With r2SCAN+U, we obtain for La8Cu7CoO24 (space group Pm-3m) a largest atomic moment of 1.38 μB, a magnetisation of 0.00 T and a size of the spin polarisation at Fermi level of 66 %.
Calculations on VSe5 (space group P-1) with r2SCAN+rVV10 yield a largest atomic moment of 1.47 μB, a magnetisation of 0.00 T, a size of the spin polarisation at Fermi level of 0.00 % and a lead of parallel spins over the best other order of -8 meV per magnetic atom.
With DFT-r2SCAN, we obtain for CaTb3Mn4O12 (space group Pm) (remark: 4f moments left out) a largest atomic moment of 3.19 μB, a magnetisation of 0.80 T, a size of the spin polarisation at Fermi level of 100 % and a lead of parallel spins over the best other order of 53.7 meV per magnetic atom.
Calculations on OsW7S16 (space group Cm) with HSE06+D3 yield a largest atomic moment of 0.57 μB and a magnetisation of 0.06 T.
With r2SCAN+rVV10, we obtain for Sc6RuBi2 (space group P-62m) (remark: the magnetic order is undecided) a largest atomic moment of 0.18 μB, a magnetisation of 0.04 T, a size of the spin polarisation at Fermi level of 27 % and a lead of parallel spins over the best other order of -4 meV per magnetic atom.
With r2SCAN+rVV10, we obtain for PtIn31Te16Se32 (space group Cm) (remark: the magnetic order is undecided) a largest atomic moment of 0.31 μB, a magnetisation of 0.00 T and a lead of parallel spins over the best other order of 0.0 meV per magnetic atom.
With DFT-r2SCAN, we obtain for Zr2RuAl3 (space group P63/mmc) a largest atomic moment of 0.17 μB, a magnetisation of 0.06 T, a size of the spin polarisation at Fermi level of 46 % and a lead of parallel spins over the best other order of 7 meV per magnetic atom.
Calculations on Ag2CrO2 (space group P-3m1) with DFT-r2SCAN yield a largest atomic moment of 2.30 μB, a magnetisation of 0.49 T, a size of the spin polarisation at Fermi level of 84 % and a lead of parallel spins over the best other order of 6 meV per magnetic atom.
With DFT-r2SCAN, we obtain for Ca2Nd2FeNb3O14 (space group P2/c) (remark: 4f moments left out) a largest atomic moment of 3.93 μB, a magnetisation of 0.00 T and a lead of parallel spins over the best other order of -12 meV per magnetic atom.
Calculations on perovskite PbRuO3 (space group Pnma) with DFT-r2SCAN yield a largest atomic moment of 1.11 μB, a magnetisation of 0.38 T, a size of the spin polarisation at Fermi level of 96 % and a lead of parallel spins over the best other order of 30 meV per magnetic atom.
As measured, Co0.5Ni0.5 (alloy, Fm-3m) has a saturation moment per atom of 1.14 μB. As measured, CoNi (alloy, Fm-3m) has an ordered moment of 1.8 μB (for Co, neutron diffuse scattering). With DFT-r2SCAN, we obtain for CoNi (space group R-3m) a largest atomic moment of 1.96 μB, a magnetisation of 1.39 T, a size of the spin polarisation at Fermi level of 73 % and a lead of parallel spins over the best other order of 95 meV per magnetic atom.
With DFT-r2SCAN, we obtain for Li7FeTa8O24 (space group P1) a largest atomic moment of 3.05 μB, a magnetisation of 0.00 T and a lead of parallel spins over the best other order of -4 meV per magnetic atom.
Experimentally, Co0.5Zn0.5Fe2O4 (alloy, Fd-3m) has a saturation moment per atom of 0.8286 μB (nanostructure, 4 K, VSM to 10 T). With r2SCAN+U, we obtain for ZnCoFe4O8 (space group F-43m) a largest atomic moment of 4.01 μB, a magnetisation of 1.31 T and a lead of parallel spins over the best other order of -57 meV per magnetic atom.
With DFT-r2SCAN, we obtain for Zn3Al24O40 (space group Cm) (remark: the magnetic order is undecided) a largest atomic moment of 0.61 μB, a magnetisation of 0.04 T, a size of the spin polarisation at Fermi level of 66 % and a lead of parallel spins over the best other order of 0.0 meV per magnetic atom.
With DFT-r2SCAN, we obtain for Pt7RuN16 (space group R-3) a largest atomic moment of 0.68 μB, a magnetisation of 0.00 T, a size of the spin polarisation at Fermi level of 0.00 % and a lead of parallel spins over the best other order of -4 meV per magnetic atom.
With DFT-r2SCAN, we obtain for Ti47AuIn16 (space group Cm) (remark: the magnetic order is undecided) a largest atomic moment of 1.06 μB, a magnetisation of 0.00 T and a size of the spin polarisation at Fermi level of 0.00 %.
Calculations on La5Mo2O12 (space group C2/m) with DFT-r2SCAN (remark: the magnetic order is undecided) yield a largest atomic moment of 0.20 μB, a magnetisation of 0.04 T and a lead of parallel spins over the best other order of 0.0 meV per magnetic atom.
With DFT-r2SCAN, we obtain for Fe11Rh5 (space group P4/mmm) a largest atomic moment of 3.22 μB, a magnetisation of 2.14 T, a size of the spin polarisation at Fermi level of 49 % and a lead of parallel spins over the best other order of 138 meV per magnetic atom.
Calculations on HfCoIn (space group Cmcm) with DFT-r2SCAN yield a largest atomic moment of 0.91 μB, a magnetisation of 0.00 T, a size of the spin polarisation at Fermi level of 0.00 % and a lead of parallel spins over the best other order of -26 meV per magnetic atom.
Calculations on PuPb3 (space group Pm-3m) with DFT-r2SCAN yield a largest atomic moment of 5.41 μB, a magnetisation of 0.00 T, a size of the spin polarisation at Fermi level of 0.00 % and a lead of parallel spins over the best other order of -48 meV per magnetic atom.
Calculations on SmFe2B6 (space group Immm) with DFT-r2SCAN (remark: 4f moments left out) yield a largest atomic moment of 1.64 μB, a magnetisation of 0.00 T, a size of the spin polarisation at Fermi level of 0.00 % and a lead of parallel spins over the best other order of -39 meV per magnetic atom.
Calculations on Zr4FePt (space group I422) with DFT-r2SCAN yield a largest atomic moment of 2.56 μB, a magnetisation of 0.22 T, a size of the spin polarisation at Fermi level of 22 % and a lead of parallel spins over the best other order of 12 meV per magnetic atom.
Calculations on In7VSe20 (space group P1) with r2SCAN+rVV10 yield a largest atomic moment of 1.75 μB, a magnetisation of 0.00 T and a lead of parallel spins over the best other order of -2 meV per magnetic atom.
With DFT-r2SCAN, we obtain for Gd3Ni6Sn2 (space group Im-3m) (remark: the magnetic order is undecided) a largest atomic moment of 7.08 μB, a magnetisation of 0.05 T, a size of the spin polarisation at Fermi level of 40 % and a lead of parallel spins over the best other order of -1 meV per magnetic atom.
Calculations on CrPd5As (space group P4/mmm) with DFT-r2SCAN yield a largest atomic moment of 3.54 μB, a magnetisation of 0.00 T, a size of the spin polarisation at Fermi level of 0.00 % and a lead of parallel spins over the best other order of -43 meV per magnetic atom.
Calculations on Cs2AuBr5 (space group P4/mmm) with r2SCAN+rVV10 yield a largest atomic moment of 0.07 μB, a magnetisation of 0.01 T and a size of the spin polarisation at Fermi level of 11 %.
With DFT-HSE06, we obtain for V3MoO6 (space group C2) a largest atomic moment of 1.50 μB, a magnetisation of 0.00 T and a lead of parallel spins over the best other order of -78 meV per magnetic atom.
With DFT-r2SCAN, we obtain for Fe8Al3 (space group R-3m) a largest atomic moment of 2.70 μB, a magnetisation of 1.72 T, a size of the spin polarisation at Fermi level of 69 % and a lead of parallel spins over the best other order of 19 meV per magnetic atom.
Calculations on HoMnO4 (space group I41/amd) with r2SCAN+rVV10 (remark: 4f moments left out) yield a largest atomic moment of 1.44 μB, a magnetisation of 0.00 T and a lead of parallel spins over the best other order of -10 meV per magnetic atom.
Calculations on AuCu3-type GdSn3 with DFT-r2SCAN yield a largest atomic moment of 7.13 μB, a magnetisation of 0.00 T, a size of the spin polarisation at Fermi level of 0.00 % and a lead of parallel spins over the best other order of -27 meV per magnetic atom.
With DFT-r2SCAN, we obtain for La4Ag3Ga (space group Pmm2) (remark: the magnetic order is undecided) a largest atomic moment of 0.14 μB, a magnetisation of 0.07 T and a size of the spin polarisation at Fermi level of 12 %.
With DFT-r2SCAN, we obtain for NdNi4Cu (space group Cmmm) (remark: 4f moments left out; the magnetic order is undecided) a largest atomic moment of 0.28 μB, a magnetisation of 0.11 T, a size of the spin polarisation at Fermi level of 39 % and a lead of parallel spins over the best other order of 1 meV per magnetic atom.